DFT results

| Formula | Space group | Case | Theory | Remark | Result | experimental value |
|---|---|---|---|---|---|---|
| BaIrNiCu | R3m | - | PBEsol | - | bulk resistivity × MFP, directional mean 23.17 10⁻¹⁶ Ω m²; in-plane ρλ product 16.48 10⁻¹⁶ Ω m²; ρ × λ parallel to the c axis 123.1 10⁻¹⁶ Ω m²; Poisson's ratio (Hill) 0.336 | - |
| ordered Mg$_{0.5}$Cd$_{0.5}$S$_{0.5}$Te$_{0.5}$ | P3m1 | - | r2SCAN50 | - | computed direct gap E$_{g}$,dir 3.875 eV | - |
| ScPdAgZn | F-43m | - | HSE06 | - | DOS within ~0.2 eV of E$_{F}$ 0.428 states/eV per atom; average v$_{F}$ 7.797 10⁵ m/s; polycrystalline shear modulus in the Voigt-Reuss-Hill approximation 28.81 GPa; VRH-averaged elastic modulus E 79.28 GPa; single-crystal elastic constant C11 125.1 GPa; single-crystal elastic constant C12 97.19 GPa | - |
| ordered Ga$_{2.5}$Al$_{0.5}$N$_{2}$Sb | P3m1 | - | PET-MAD-S 1.6 (machine-learned potential) | without LO-TO splitting | top zone-centre optical mode 667 cm-1 | - |
| Zn2PN3 | Cmc21 | +1% uniaxial strain along [100] | r2SCAN | - | lattice constant a 9.422 Å; cell length b 5.430 Å; lattice parameter c 4.922 Å; theoretical density 5.374 g cm⁻³; ⟨d$_{NN}$⟩ 1.758 Å; shortest P–neighbor distance in the first coordination shell 1.615 Å | Zn2PN3 (Cmc21): a = 9.418, b = 5.44, c = 4.948 Å (powder X-ray diffraction, on the paper's own axes) |
| InGa2AlSb4 | P-42m | +2% biaxial strain in the (001) plane | r2SCAN | - | lowest q = 0 optical phonon frequency ν$_{opt}$ (minus sign if imaginary) 50.25 cm-1 | - |
| MnCu | P4/mmm | fixed MnPd cell | PBEsol | - | net magnetization 0.00 μB per atom | - |
| ordered Cs$_{0.5}$K$_{0.5}$BeBr$_{3}$ | Cm | ε$_{biax}$ = +1.5% in the (100) plane, all other strains zero | r2SCAN | - | ⟨d$_{NN}$⟩ 2.438 Å; shortest Br–neighbor distance in the first coordination shell 2.152 Å; maximum distance from Br to its first-shell neighbors 2.305 Å | - |
| BaZrAs$_{2}$O$_{8}$ | P-3 | - | MS0 | - | ΔH$_{f}$ -2.37 eV atom⁻¹ | - |
| Ga2AsTe | R-3m | - | PET-MAD-S 1.6 (machine-learned potential) | - | V/N 21.7 Å^3/atom | - |
| Hf$_{3}$NbS$_{8}$ | P-3m1 | - | rVV10 | - | K$_{0}$ 41 GPa | - |
| tetra-auricupride (AuCu) | - | uniaxial strain ∥ [001]: -1.6% | r2SCAN | without LO-TO splitting | top zone-centre optical mode 193 cm-1 | - |
| ordered AlSi$_{0.5}$Ge$_{0.5}$Te$_{3}$ | Cm | - | HSE06 | - | computed band gap 1.68 eV | - |
| CoAgTe$_{4}$ | P2/m | under an applied pressure of 1 GPa | HSE06 | - | DOS within ~0.2 eV of E$_{F}$ 0.280 states/eV per atom | - |
| BeS | P42/mnm | +4.5% biaxial strain in the (001) plane, other dimensions held | PET-MAD-S 1.6 (machine-learned potential) | - | E$_{strain}$ 35.37 meV/atom; mean in-plane stress σ$_{∥}$ (positive = tensile) 7.727 GPa | - |
| Ti$_{5}$Ga | Cmmm | uniaxial strain ∥ [001]: +3% | HISS | - | DOS within ~0.2 eV of E$_{F}$ 0.867 states/eV per atom | - |
| γ′-tetrairon nitride | Pm-3m | - | LDA | - | net magnetization 2.03 μB per atom | saturation moment per atom = 1.77 μB (γ′, antiperovskite, 0 K) |
| Fe5Ga | Cmmm | -0.8% biaxial strain in the (001) plane | r2SCAN | - | lattice constant a 3.949 Å; cell length b 11.81 Å; lattice parameter c 3.103 Å; theoretical density 8.011 g cm⁻³; ⟨d$_{NN}$⟩ 2.489 Å; shortest Ga–neighbor distance in the first coordination shell 2.511 Å | - |
| ordered MgS$_{0.4}$Te$_{0.6}$ | I-4m2 | - | HSE12 | - | computed band gap 3.42 eV | - |
| BiGa2Al3As6 | P3m1 | - | HSE06 | - | computed band gap 0.51 eV | - |
| Cd$_{3}$SnSeTe$_{3}$ | R3m | - | PBEsol | - | ΔH$_{f}$ -0.29 eV atom⁻¹ | - |
| Hf4Al2CF | P-3m1 | - | PET-MAD-S 1.6 (machine-learned potential) | - | V/N 16.6 Å^3/atom | - |
| ordered Cs$_{0.2}$K$_{0.2}$Na$_{0.6}$H | Cm | - | LDA | - | V/N 17.4 Å^3/atom | - |
| SrPdP | P6$_{3}$/mmc | - | HSE06 | - | K$_{0}$ 79 GPa | - |